Simulation summary

| crystal | symmetry | system | method | remark | result | expt. |
|---|---|---|---|---|---|---|
| Ge3Y5 | P63/mcm | Sc incorporated on the Y sublattice (8-fold site), substituted fraction x = 1/20 | N12 | - | density of states within about 0.4 eV of the Fermi energy 0.680 states/eV per atom | - |
| Ni2Te3V | P21/m | freestanding sheet, layer number N = 1 | rVV10 | - | density of states within about 0.2 eV of the Fermi energy 0.670 states/eV per atom | - |
| ferroelectric LiTaO3 | R3c | - | WC | - | theoretical largest gap near EF 3.730 eV; theoretical occupied-unoccupied gap 3.730 eV | band gap = 4.71 eV (UV absorption edge) |
| CdMg2S2Se | Cmc21 | - | DFT-LDA | doubtful: it includes the strain energy of another functional's geometry | formation energy per atom -1.16 eV atom⁻¹ | - |
| Ir5MgMo4(1 1 0) surface | P4/mmm | d_slab = 5.9 Å | r2SCAN meta-GGA | - | specific surface energy 3.09 J/m2 | - |
| Mn4Co3Ni | P4/mmm | - | MACE-MPA-0 (machine-learned potential) | - | lowest optical phonon frequency at Γ (imaginary shown as negative) 110.9 cm^-1 | - |
| Cd2HgSTe2 | I-4m2 | - | r2SCAN meta-GGA | - | lattice constant a 4.498 angstrom; unit-cell parameter c 18.84 angstrom | - |
| AlCu2LaMg | I-4m2 | - | DFT-LDA | - | theoretical bandgap energy 0.00 eV | - |
| C2Nb3P2Ti | P3m1 | Bi incorporated on the P sublattice (next to 3 Nb and 3 Ti), substituted fraction x = 1/8 | SevenNet-0 (machine-learned potential) | - | substitution energy 2.99 eV | - |
| Mg3Zn8Al | Cm | neutral Al-on-Mg antisite (next to 1 Al, 3 Mg and 12 Zn), 36-atom cell, from the pure elements | DFT-LDA | doubtful: it includes the strain energy of another functional's geometry | formation energy 0.72 eV | - |
| CMn2Zn(10-10) surface | P63/mmc | d_slab = 4.9 Å | MACE-MPA-0 (machine-learned potential) | - | specific surface energy 2.13 J/m2 | - |
| IrRhTi4(1 0 1) surface | P4/mmm | d_slab = 5.8 Å | r²SCAN+SOC | - | specific surface energy 2.51 J/m2 | - |
| Nb5S2 | I4/mmm | - | r2SCAN meta-GGA | - | lattice constant a 3.320 angstrom; unit-cell parameter c 22.27 angstrom | - |
| Ti3AlN | Cmcm | - | HSE06 hybrid DFT | - | density of states within about 0.4 eV of the Fermi energy 0.427 states/eV per atom; polycrystalline shear modulus in the Voigt-Reuss-Hill approximation 118.9 GPa; Hill-averaged Young's modulus 286.7 GPa; ν_VRH 0.206; speed of sound (longitudinal, polycrystalline) 8.445 km/s; polycrystalline transverse sound velocity 5.141 km/s | - |
| NNi2Si2Sr | I4/mmm | Ca incorporated on the Sr sublattice, substituted fraction x = 1/5 | vdW-DF | - | density of states within about 0.4 eV of the Fermi energy 0.351 states/eV per atom | - |
| Ag5Pt4 | I4/mmm | - | r²SCAN+SOC | - | theoretical bandgap energy 0.00 eV | - |
| Fe5Co6Si | Immm | (001) surface, 5.9 Å film | DFT (PBEsol) | - | magnetic moment 1.81 μ_B/atom | - |
| PtU(0 0 1) surface | Cmcm | d_slab = 6.0 Å | DFT (PBEsol) | - | work function φ 3.72 eV | - |
| AuSr2(0 0 1) surface | Pnnm | d_slab = 4.5 Å | HSE06 hybrid DFT | - | work function φ 2.79 eV | - |
| Y4GeSnSe2 | I-4m2 | neutral Se-on-Ge antisite, 32-atom cell, from the pure elements | mBEEF | doubtful: it includes the strain energy of another functional's geometry | formation energy -2.20 eV | - |
| O3SrTc(1 1 0) surface | C2/m | d_slab = 10.4 Å | r²SCAN+D3(BJ)-ATM | - | conduction band minimum below the vacuum level 3.01 eV | - |
| CuSbSnS4 | Imma | Pb substituting for Sb, 1 in 4 | MGGAC | - | density of states within about 0.4 eV of the Fermi energy 0.218 states/eV per atom | - |
| Y2Zn3Zr(10-10) surface | P-3m1 | d_slab = 12.6 Å | r2SCAN meta-GGA | - | mean nearest-neighbour distance 2.912 angstrom; extent of the slab's atomic coordinates along the surface normal 11.28 angstrom; smallest interatomic separation 2.810 angstrom | - |
| Al9Cu2Pt4 | P-1 | Ag incorporated on the Cu sublattice, substituted fraction x = 1/4 | HSE06 hybrid DFT | - | density of states within about 0.4 eV of the Fermi energy 0.182 states/eV per atom | - |